Band gap: theory against experiment

LaZnPO (P4/nmm): calculated: DFT (PBE) 0.64 eV; DFT (PBEsol) 0.49 eV; DFT-LDA 0.48 eV | measured: 1.5 eV (approximate)
L21 Cu2MnAl: calculated: DFT (PBEsol) 0.00 eV; HSE06 hybrid DFT 0.00 eV; DFT (PBE) 0.00 eV | measured: 0 eV (Heusler, metallic, no gap)
antifluorite Mg2Si: calculated: GW (G0W0 from HSE06) 0.61 eV; GW (G0W0 from PBE) 0.57 eV; DFT (PBEsol) 0.11 eV | measured: 0.77 eV (extrapolated to 0 K); 0.78 eV (optical indirect gap)
MgNi3C (Pm-3m): calculated: TPSS 0.00 eV; DFT (PBEsol) 0.00 eV; PBEsol+DMFT 0.00 eV | measured: 0 eV (a metal, no gap)